Measurements on SiO2 (amorphous) find an electron mass of 0.5 m_e (film, tunnelling effective mass, thermally grown thin oxide, Fowler-Nordheim tunnelling). Within WC, high quartz (silica) (+2.4% biaxial (10-10) strain at constant perpendicular cell length) (remark: doubtful: the result may have an error that comes from the set-up or the analysis) is found to have an electron effective mass m* of 1.48 m₀.
SnSi5 (P3m1) was studied in PET-OMAD-S (machine-learned potential), where its stiffness matrix element C44 equals 32.33 GPa, its ν (Hill average) equals 0.285, its Vickers hardness (empirical model) equals 5.731 GPa, its polycrystalline longitudinal sound velocity equals 6.244 km s⁻¹, its shear sound speed (polycrystalline) equals 3.424 km s⁻¹ and its Debye temperature from elastic wave velocities equals 404.6 K.
A sheet of HfZrSnS6 (-1.2% biaxial strain in its plane) was studied in DFT-PBE, where its conduction band minimum below the vacuum level equals 5.80 eV.
ordered TiSn0.5Si0.5O4 (Pmmm, orthorhombic) was studied in rigid-ion Morse (force field), where its mean atomic volume equals 10.3 Å³ per atom.
HfNbC2 (P4/mmm) was studied in PET-MAD-S 1.6 (machine-learned potential), where its bulk modulus B equals 252 GPa.
Heusler Co2FeGa was studied in DFT-r2SCAN, where its stiffness matrix element C12 equals 159.8 GPa, its stiffness matrix element C44 equals 154.1 GPa, its largest local spin magnetic moment μ_spin equals 2.949 μB, its ν (Hill average) equals 0.274, its polycrystalline longitudinal sound velocity equals 6.225 km s⁻¹ and its shear sound speed (polycrystalline) equals 3.472 km s⁻¹.
Within DFT-PBEsol, ordered Mg0.5Hg0.5Te (P3m1, trigonal) (remark: doubtful: the gap is so narrow that the bands may be inverted) is found to have an electron effective mass m* of 0.04 m₀.
B2 CoGa (Pm-3m) (+1.6% uniaxial strain along [111], other dimensions held) was studied in revPBE+SOC, where its computed bandgap equals 0.00 eV.
ordered In0.5Ga0.25Al0.25N (Aem2, orthorhombic) was studied in DFT (LDA), where its computed bandgap equals 1.07 eV.
Within WC, HfSnGeSi3N8 (Pm) (at 3 GPa) is found to have an electron effective mass m* of 0.40 m₀.
ordered PdGe0.5Si0.5 (P21/m, monoclinic) was studied in DFT-PBEsol, where its cell length a equals 5.636 Å, its b equals 3.496 Å, its c equals 6.172 Å, its volumetric mass density equals 8.564 g/cm3, its average nearest-neighbor distance ⟨dNN⟩ equals 2.450 Å and its β angle of the conventional unit cell equals 90.04 deg.
Ru2GeSi (P4/mmm) was studied in PET-OMat-S (machine-learned potential), where its bulk modulus B equals 226 GPa.
ordered Cd0.25Zn0.75S (P3m1, trigonal) was studied in DFT (LDA) (remark: without LO-TO splitting), where its ω_max(Γ) equals 356 cm^-1.
Within SevenNet-l3i5 (machine-learned potential), VSiCSn (P3m1) is found to have a formation energy of 0.73 eV atom⁻¹.
Within DFT (LDA), ZrTiN2 (P4/mmm) is found to have a density of states within about 0.2 eV of the Fermi energy of 0.397 states/eV per atom and a mean Fermi speed of 7.581 10⁵ m/s.
Within DFT-r2SCAN, MnSbS2Br (C2/m, monoclinic) (AFM, alternating (001) planes) is found to have a largest local spin magnetic moment μ_spin of 4.396 μB.
Within DFT (LDA), NbWS4 (P-6m2, hexagonal) is found to have a mean atomic volume of 17.6 Å³ per atom.
Experiment gives unstrained Be (P63/mmc) a volume of 8.11 Å³/atom (diffraction). beryllium (P63/mmc, hexagonal) ((0001) plane strained biaxially by +1.6%) was studied in DFT-PBEsol, where its mean atomic volume equals 8.1 Å³ per atom.
ordered Sn0.375Si0.625 (P-43m, cubic) (at the lattice parameters of Si5Ge3) was studied in DFT-PBE, where its computed minimum direct band gap equals 0.407 eV.
In experiments on Mg0.5Zn0.5O (alloy, P63mc), the band gap is 4.5 eV (film). ordered Mg0.5Zn0.5O (Pmn21, orthorhombic) was studied in DFT-PBE, where its computed minimum direct band gap equals 1.707 eV.
Within DFT-PBEsol, ordered Zr0.5Ti0.5O2 (Cm, monoclinic) is found to have a shortest O–neighbor distance in the first coordination shell of 1.758 Å and a maximum first-shell O–neighbour separation r_max of 2.429 Å.
SnGeS3Se (P1) (+3% biaxial strain in the (001) plane) was studied in DFT-r2SCAN, where its maximum first-shell Se–neighbour separation r_max equals 2.541 Å and its strain component in the direction normal to (001) equals -3.410 %.
SrBa2F6 (P-3m1, trigonal) was studied in DFT-r2SCAN, where its electron effective mass m* equals 0.51 m₀.
Experimentally, RuAl (Pm-3m) has a volume of 13.39 Å³/atom (diffraction). Within r2SCAN+rVV10, B2 ruthenium aluminide is found to have a mean atomic volume of 13.2 Å³ per atom.